| Compound | Symmetry | experiment | Functional | Volume [Å³/atom] |
|---|---|---|---|---|
| cubic Sc3Ni6Si2 | Im-3m | - | DFT-r2SCAN | 14 |
| Li2SrRuSi | Cmcm | - | DFT-r2SCAN | 25 |
| tetragonal Hf2Ni | I4/mcm | volume 17.95 Å³/atom (diffraction) | DFT-r2SCAN | 18 |
| tetragonal Cu16CdBe7SnSi7Te32 | P-42m | - | HSEsol | 25 |
| monoclinic CsRbAgNbS4 | C2/c | - | r²SCAN+rVV10 | 30 |
| triclinic Ag7Hg4AlSn3MoTe8Se8 | P1 | - | r²SCAN+rVV10 | 29 |
| orthorhombic AuVO4 | Imma | - | DFT-r2SCAN | 13 |
| MnGaSbO6 | P42nm | - | r²SCAN+U | 10 |